crystal	space group	system	experiment	functional	remark	result
2H-WSe<sub>2</sub>	-	-	volume 20.15 Å³/atom (diffraction)	r2SCAN+rVV10	-	mean atomic volume 20.7 Å^3/atom
rhombohedral ordered Hf<sub>0.6</sub>Zr<sub>0.4</sub>N	R-3m	-	-	GGA-PBE	-	DOS within ~0.2 eV of E<sub>F</sub> 0.319 states/eV per atom
wurtzite SnC	P6<sub>3</sub>mc	-	-	GGA-PBE	without LO-TO splitting	ω<sub>max</sub>(Γ) 614 cm⁻¹
trigonal WPbS<sub>3</sub>Se	P3m1	-	-	rev-vdW-DF2	-	ΔE<sub>f</sub> -0.18 eV/atom
3C-GeC	-	-	-	MACE-MPA-0 (machine-learned potential)	-	mean atomic volume 12.4 Å^3/atom
tetragonal ordered Na<sub>0.4</sub>Li<sub>0.6</sub>F	I4/mmm	+3% isotropic strain within the (001) plane	-	GGA-PBEsol	-	strain energy E<sub>s</sub> 5.842 meV/atom; mean in-plane stress (negative in compression) 2.859 GPa
rhombohedral ordered Ti<sub>0.5</sub>Zr<sub>0.5</sub>O<sub>2</sub>	R-3m	-	ZrTiO4 (alloy, Pbcn): formation enthalpy -2024 kJ/mol (298 K, oxide-melt solution calorimetry)	PW91	doubtful: it includes the strain energy of another functional's geometry	ΔE<sub>f</sub> -3.09 eV/atom
orthorhombic GeF<sub>2</sub>	Pnma	-	GeF2 (P212121): volume 16.73 Å³/atom (diffraction)	rev-vdW-DF2	-	mean atomic volume 16.0 Å^3/atom
Ba2ZrSnO6	P4/mmm	-2.4% biaxial strain in the (001) plane	-	rigid-ion Morse (force field)	-	strain energy E<sub>s</sub> 20.65 meV/atom; mean in-plane stress (negative in compression) -10.10 GPa
tetragonal NaCsS	P4/nmm	-	-	GW (G0W0 from PBE)	-	calculated energy gap 3.79 eV
cubic Ag	Im-3m	-	Ag (Fm-3m): volume 17.05 Å³/atom (293 K, diffraction)	GGA-PBE	-	mean atomic volume 18.0 Å^3/atom
tetragonal CdSrSi<sub>3</sub>	I4mm	-	-	WC	-	DOS within ~0.2 eV of E<sub>F</sub> 0.319 states/eV per atom